## RuFeP4 (P2/m)
r2SCAN results
formation energy per atom: -0.5 eV/atom

## SrIr2In2 (#139)
PBEsol results
formation energy per atom: -0.3 eV/atom

## chalcopyrite silver gallium sulfide
LDA results
remark: doubtful: it includes the strain energy of another functional's geometry
formation energy per atom: -0.6 eV/atom
measured: formation enthalpy -302.8 kJ/mol (298 K, EMF)

## InGeTe3 (#11)
r2SCAN+D3(BJ)+SOC results
remark: doubtful: it includes the strain energy of another functional's geometry
formation energy per atom: -0.2 eV/atom

## Pt3Ag5 (#65)
SevenNet-l3i5 (machine-learned potential) results
formation energy per atom: 0.0 eV/atom

## Sn2Cd2PbSeTe4 (#65)
PET-OMAD-S (machine-learned potential) results
formation energy per atom: -0.3 eV/atom

## Y4SnTe4 (#12)
r2SCAN results
formation energy per atom: -1.5 eV/atom

## Mo2Sn2Se7S (Pm)
PET-OMAD-S (machine-learned potential) results
remark: doubtful: it includes the strain energy of another functional's geometry
formation energy per atom: -0.3 eV/atom

## ilmenite-type zinc metastannate
r2SCAN results
formation energy per atom: -1.8 eV/atom

## Ba2SeH2 (#164)
SCAN+rVV10 results
remark: doubtful: it includes the strain energy of another functional's geometry
formation energy per atom: -1.3 eV/atom

## Na4InBr5 (I4/m)
r2SCAN results
formation energy per atom: -1.7 eV/atom

## PdTa2Te6 (#12)
rev-vdW-DF2 results
remark: doubtful: it includes the strain energy of another functional's geometry
formation energy per atom: -0.3 eV/atom

## Cs2Sr4BiSbO10 (#12)
r2SCAN results
formation energy per atom: -2.3 eV/atom

## Zr2NbBi (#123)
MACE-MPA-0 (machine-learned potential) results
formation energy per atom: -0.2 eV/atom

## RhO2 (Pa-3)
MACE-MPA-0 (machine-learned potential) results
formation energy per atom: -0.9 eV/atom
measured: RhO2 (P42/mnm): formation enthalpy -244.9 kJ/mol (powder, 298.15 K, solid-state EMF cell)

## Pd2PTe3 (#164)
HSE06 results
remark: doubtful: it includes the strain energy of another functional's geometry
formation energy per atom: -0.2 eV/atom

## TiIrZn2 (P21/m)
rVV10 results
remark: doubtful: it includes the strain energy of another functional's geometry
formation energy per atom: -0.4 eV/atom

## Ba2ZnAsSb (Cmc21)
PET-OMat-S (machine-learned potential) results
formation energy per atom: -0.9 eV/atom

## LaScC (#59)
PBEsol results
formation energy per atom: -0.3 eV/atom

## CaLa2Cu3 (#123)
LDA results
remark: doubtful: it includes the strain energy of another functional's geometry
formation energy per atom: 0.0 eV/atom

## ordered CdS0.8Se0.2 (#82)
PET-MAD-S 1.6 (machine-learned potential) results
formation energy per atom: -0.8 eV/atom

## Fe3RuCoNi2 (#38)
PBEsol results
formation energy per atom: 0.1 eV/atom

## BaZn2O3 (Immm)
r2SCAN results
formation energy per atom: -2.0 eV/atom

## BaRhPtIn2 (#129)
HSE06 results
remark: doubtful: it includes the strain energy of another functional's geometry
formation energy per atom: -0.7 eV/atom